Calculations on Rh2O3(II)-type Fe₂O₃ [Pbcn] with DFT (r2SCAN) yield a volume of 10.0 Å³/atom. In experiments on Fe2O3 (R-3c), the volume is 10.09 Å³/atom (diffraction). With DFT (r2SCAN), we obtain for Au₄AgAl [C2/m] a volume of 17.0 Å³/atom.